First-principles data

Compound	Space group	Case	Method	Remark	Result	experimental value
thortveitite (Sc2Si2O7)	C2/m	(110) surface, 10.3 Å film	MACE-MPA-0+D3(BJ) (machine-learned potential)	-	surface energy 1.15 J/m²	-
Mg10AlIn3	Cm	-	PBE	-	density of states within about 0.4 eV of the Fermi level 0.375 states/eV per atom; energy of mixing from Mg5In2 and Mg5Al2 in the C2/m structure -0.186 meV/atom	-
InGaAlP3	P3m1	(11-20) surface, 4.0 Å film	WC	-	ionization potential 5.75 eV	-
TiSnSe₄	P2/m	-	PBE+D3(BJ)	-	volume 23.4 Å³ per atom	-
B1 RbH	-	neutral H monovacancy, supercell of 32 atoms	r2SCAN	-	net spin moment of the cell 1 μB; largest spin moment on one atom 0.016 μB	-
CaIrO₃	Cmcm	-	LDA	doubtful	spin polarisation near the Fermi level -0.25 %; largest spin moment on one atom 0.010 μB	-
Si2CGe	Pmm2	-	GFN1-xTB (tight binding)	-	density of states within about 0.4 eV of the Fermi level 0.150 states/eV per atom	-
zinc-blende CdSe	F-43m	-	PBE	-	mean electron effective mass 0.05 electron masses	CdSe (F-43m): electron mass = 0.119 m_e (film, doped, 10.5 nm, 4.2 K, cyclotron resonance)
Al₄P₃As	Cm	-	PBEsol	-	volume 21.0 Å³ per atom	-
Mg₃Zn₂CdO₆	P31m	Cu-for-Zn substitution, 1 of 6 replaced	vdW-DF-C09	-	net spin moment of the cell 1 μB; largest spin moment on one atom 0.570 μB	-
Li₄Mg₃Cd	R-3m	neutral Mg monovacancy (8-fold site), supercell of 32 atoms	r2SCAN	-	density of states within about 0.4 eV of the Fermi level 0.329 states/eV per atom	-
HfPtSi2	Pmn21	-	PBE	-	formation energy -0.61 eV per atom	-